Calculated properties

I3ClF12 (Cm) | rev-vdW-DF2 | ρ: 3.993 g/cc | average distance from each atom to its closest neighbor: 1.939 Å | unit cell dimension a: 15.13 Å | cell length b: 5.329 Å | unit-cell parameter c: 7.611 Å | β (conventional cell): 119.2 degrees
SnGeSb2TeSe4 (Cm, no. 8) | GGA-PBE | ρ: 5.479 g/cc | average distance from each atom to its closest neighbor: 2.709 Å | unit cell dimension a: 13.30 Å | cell length b: 5.965 Å | unit-cell parameter c: 9.385 Å | β (conventional cell): 134.4 degrees
CaMg3F8 (Pm-3m, no. 221) | GGA-PBE | ρ: 3.258 g/cc | average distance from each atom to its closest neighbor: 2.206 Å | unit cell dimension a: 5.131 Å | average distance between Ca and its 8 nearest neighbours: 2.295 Å | average distance between Mg and its 8 nearest neighbours: 2.198 Å
Al3GaAs4 (P-43m) | GGA-PBEsol | ρ: 4.087 g/cc | average distance from each atom to its closest neighbor: 2.458 Å | unit cell dimension a: 5.677 Å | average distance between Ga and its 4 nearest neighbours: 2.459 Å | average distance between Al and its 4 nearest neighbours: 2.458 Å
ZnSiO3 (Ibam, no. 72) | GGA-PBEsol | ρ: 3.339 g/cc | average distance from each atom to its closest neighbor: 1.691 Å | unit cell dimension a: 9.376 Å | cell length b: 10.92 Å | unit-cell parameter c: 5.496 Å | average distance between Zn and its 6 nearest neighbours: 2.209 Å; vs measured: ZnSiO3 (ilmenite, R-3): density 5.253 g/cm³ (X-ray density, powder X-ray diffraction)
Sn4GeC3 (P-43m) | GGA-PBE | ρ: 6.269 g/cc | average distance from each atom to its closest neighbor: 2.300 Å | unit cell dimension a: 5.367 Å | average distance between Ge and its 4 nearest neighbours: 2.499 Å | average distance between C and its 4 nearest neighbours: 2.271 Å
Ba3HfO5 (I4/mcm) | GGA-PBE | ρ: 6.384 g/cc | average distance from each atom to its closest neighbor: 2.316 Å | unit cell dimension a: 7.472 Å | unit-cell parameter c: 12.49 Å | average distance between Hf and its 4 nearest neighbours: 1.950 Å
ZnCdAl4Se8 (C2, no. 5) | r²SCAN | ρ: 4.339 g/cc | average distance from each atom to its closest neighbor: 2.419 Å | unit cell dimension a: 8.032 Å | cell length b: 10.87 Å | unit-cell parameter c: 8.044 Å | β (conventional cell): 90.04 degrees
2H-BaMnO3 (P63/mmc, no. 194) | GGA-PBEsol | ρ: 5.939 g/cc | average distance from each atom to its closest neighbor: 2.086 Å | unit cell dimension a: 5.655 Å | unit-cell parameter c: 4.850 Å | average distance between Mn and its 6 nearest neighbours: 1.899 Å; vs measured: a = 5.7, c = 4.8 Å (BaNiO3 type, low-temperature form); BaMnO3 (β, hexagonal, P63/mmc): density 6.11 g/cm³ (X-ray density)
Hg3Zn3Se3Te2S (P31m, no. 157) | GGA-PBE | ρ: 6.479 g/cc | average distance from each atom to its closest neighbor: 2.539 Å | unit cell dimension a: 7.436 Å | unit-cell parameter c: 7.076 Å | average distance between Te and its 4 nearest neighbours: 2.741 Å | average distance between S and its 4 nearest neighbours: 2.450 Å
LiSc (P4/mmm, no. 123) | GGA-PBEsol | ρ: 2.020 g/cc | average distance from each atom to its closest neighbor: 2.957 Å | average distance between Sc and its 12 nearest neighbours: 3.128 Å | average distance between Li and its 12 nearest neighbours: 3.128 Å
ScInGaAlS6 (R3, no. 146) | GGA-PBE | ρ: 3.713 g/cc | average distance from each atom to its closest neighbor: 2.468 Å | unit cell dimension a: 6.374 Å | unit-cell parameter c: 17.11 Å | average distance between In and its 6 nearest neighbours: 2.663 Å | average distance between Sc and its 6 nearest neighbours: 2.571 Å
LaYI6 (R3, no. 146) | PBE+D3(BJ) | ρ: 4.712 g/cc | average distance from each atom to its closest neighbor: 3.040 Å | unit cell dimension a: 7.642 Å | unit-cell parameter c: 20.68 Å | average distance between Y and its 6 nearest neighbours: 3.024 Å | average distance between La and its 6 nearest neighbours: 3.156 Å
AgBiTeCl2 (Cmcm) | GGA-PBEsol | ρ: 6.168 g/cc | average distance from each atom to its closest neighbor: 2.788 Å | unit cell dimension a: 4.200 Å | cell length b: 14.91 Å | unit-cell parameter c: 8.863 Å | average distance between Te and its 4 nearest neighbours: 2.782 Å
K4ZnAs2 (R-3m, no. 166) | GGA-PBE | ρ: 2.350 g/cc | average distance from each atom to its closest neighbor: 2.940 Å | unit cell dimension a: 5.789 Å | unit-cell parameter c: 27.14 Å | average distance from As to the nearest atom: 2.320 Å; vs measured: a = 5.753, c = 26.866 Å (293 K, diffraction)
Hf2CoNiPt2Si4 (Cm, no. 8) | GGA-PBEsol | ρ: 11.29 g/cc | average distance from each atom to its closest neighbor: 2.413 Å | unit cell dimension a: 10.72 Å | cell length b: 3.788 Å | unit-cell parameter c: 7.571 Å | β (conventional cell): 110.7 degrees
Sn7Ge (P-43m) | GGA-PBE | ρ: 5.346 g/cc | average distance from each atom to its closest neighbor: 2.789 Å | unit cell dimension a: 6.547 Å | average distance between Ge and its 4 nearest neighbours: 2.741 Å | average distance between Sn and its 4 nearest neighbours: 2.850 Å
ScAlGa2O6 (Cm, no. 8) | GGA-PBEsol | ρ: 4.950 g/cc | average distance from each atom to its closest neighbor: 1.897 Å | unit cell dimension a: 11.15 Å | cell length b: 3.015 Å | unit-cell parameter c: 6.381 Å | β (conventional cell): 106.0 degrees
CdFe3O4 (Fmmm) | GGA-PBE (remark: not the ground state) | ρ: 5.725 g/cc | average distance from each atom to its closest neighbor: 1.962 Å | unit cell dimension a: 5.847 Å | cell length b: 6.558 Å | unit-cell parameter c: 10.41 Å | average distance between Fe and its 4 nearest neighbours: 1.939 Å
ordered FeSn0.5Si0.5 (P-6m2, no. 187) | GGA-PBEsol | ρ: 7.382 g/cc | average distance from each atom to its closest neighbor: 2.401 Å | unit cell dimension a: 5.102 Å | unit-cell parameter c: 7.738 Å | average distance between Sn and its 6 nearest neighbours: 2.545 Å
MgSiO3 (C2/m) | GGA-PBEsol | ρ: 3.325 g/cc | average distance from each atom to its closest neighbor: 1.704 Å | unit cell dimension a: 12.53 Å | cell length b: 2.902 Å | unit-cell parameter c: 5.607 Å | β (conventional cell): 100.3 degrees; vs measured: MgSiO3 (orthoenstatite, Pbca): density 3.209 g/cm³
Na4TaNb3O12 (Im-3m, no. 229) | DFT-LDA | ρ: 5.137 g/cc | average distance from each atom to its closest neighbor: 2.120 Å | unit cell dimension a: 7.834 Å | average distance between Ta and its 6 nearest neighbours: 1.960 Å | average distance between Nb and its 6 nearest neighbours: 1.958 Å
La4CuPtO8 (Cmmm) | GGA-PBEsol | ρ: 7.799 g/cc | average distance from each atom to its closest neighbor: 2.197 Å | unit cell dimension a: 5.654 Å | cell length b: 12.55 Å | unit-cell parameter c: 5.655 Å | average distance between Cu and its 4 nearest neighbours: 1.974 Å
InGa2AlPN3 (Pm, no. 6) | GGA-PBEsol | ρ: 5.219 g/cc | average distance from each atom to its closest neighbor: 2.034 Å | unit cell dimension a: 5.632 Å | cell length b: 3.337 Å | unit-cell parameter c: 6.001 Å | β (conventional cell): 92.12 degrees
Cs2MnH6 (Fm-3m, no. 225) | GGA-PBEsol | ρ: 3.158 g/cc | average distance from each atom to its closest neighbor: 1.986 Å | unit cell dimension a: 8.825 Å | average distance from H to the nearest atom: 1.648 Å
MgCdZnO3 (C2/m, no. 12) | GGA-PBEsol | ρ: 6.401 g/cc | average distance from each atom to its closest neighbor: 2.115 Å | unit cell dimension a: 9.896 Å | cell length b: 4.470 Å | unit-cell parameter c: 6.171 Å | β (conventional cell): 108.0 degrees
YInScAlN4 (Cm, no. 8) | GGA-PBE | ρ: 4.663 g/cc | average distance from each atom to its closest neighbor: 2.029 Å | unit cell dimension a: 12.53 Å | cell length b: 3.507 Å | unit-cell parameter c: 6.098 Å | β (conventional cell): 118.1 degrees
Ca3Ag3AsP2 (P-62c, no. 190) | GGA-PBEsol | ρ: 5.463 g/cc | average distance from each atom to its closest neighbor: 2.732 Å | unit cell dimension a: 6.987 Å | unit-cell parameter c: 8.349 Å | average distance between P and its 9 nearest neighbours: 2.811 Å | average distance between As and its 9 nearest neighbours: 2.887 Å
Ta2Mo8Ge3Si3 (C2, no. 5) | r²SCAN | ρ: 9.938 g/cc | average distance from each atom to its closest neighbor: 2.533 Å | unit cell dimension a: 10.97 Å | cell length b: 9.765 Å | unit-cell parameter c: 5.022 Å | β (conventional cell): 117.2 degrees
Zr3SnO8 (I-42m, no. 121) | r²SCAN | ρ: 6.318 g/cc | average distance from each atom to its closest neighbor: 2.038 Å | unit cell dimension a: 5.094 Å | unit-cell parameter c: 10.54 Å | average distance between Zr and its 4 nearest neighbours: 2.097 Å | average distance between Sn and its 4 nearest neighbours: 1.977 Å
InGaAl2PN3 (Pm, no. 6) | GGA-PBE | ρ: 4.127 g/cc | average distance from each atom to its closest neighbor: 1.981 Å | unit cell dimension a: 6.010 Å | cell length b: 3.409 Å | unit-cell parameter c: 6.424 Å | β (conventional cell): 107.8 degrees
In2AlGaAs2Sb2 (Pm, no. 6) | GGA-PBE | ρ: 5.006 g/cc | average distance from each atom to its closest neighbor: 2.586 Å | average distance between Ga and its 4 nearest neighbours: 2.640 Å | average distance between Al and its 4 nearest neighbours: 2.639 Å